Calculated properties

Formula; Space group; Case; Functional; Result; experimental value
Sc4OSe3; Cmmm; in the Sc4CSe3 lattice; r2SCAN; "mean nearest-neighbour distance 2.475 Å; average distance from the O site to its 6 nearest neighbors 2.357 Å"; -
BiBr3; C2/m; -0.5% biaxial strain in the (001) plane; r2SCAN+rVV10; calculated direct gap E_g,dir 3.042 eV; -
K4IClBr2; I-4; +2.25% biaxial strain in the (001) plane; GW (G0W0 from r2SCAN); calculated VBM–CBM gap 6.8 eV; -
NiCu2Pt; P4/mmm; -; r2SCAN; room-temperature resistivity 6 μΩ cm; -
1T-TiSe2; -; under uniaxial strain of +2.4% in the [1-100] direction, other dimensions fixed; HSE06+D3(BJ); calculated VBM–CBM gap 0.0 eV; unstrained TiSe2 (1T, normal state (1x1x1), P-3m1): band gap 0.07 eV (300 K, earlier equilibrium experiments)
PtCrZr2; Cmmm; -; r2SCAN; magnetic moment 0.2 μ_B/atom; -
alpha-MoTe2; -; +4.5% shear deformation between [1-100] and [0001]; HSEsol; calculated VBM–CBM gap 1.2 eV; MoTe2 (P63/mmc): band gap 0.85 eV (ionic gate spectroscopy)
MnCd2I6; P-31m; -; LDA (VWN); calculated VBM–CBM gap 1.1 eV; -
AlHgSeI; P3m1; -; HSE06; calculated VBM–CBM gap 1.8 eV; -
PtSr2O4; Cmmm; -; GW (G0W0 from HSE06); calculated VBM–CBM gap 3.4 eV; -
IrY2Si; Amm2; -; rev-vdW-DF2; formation energy per atom -0.9 eV atom⁻¹; -
Al4BAs3Sb2; Cm; -; HSEsol+SOC; electron band mass 0.29 m_0; -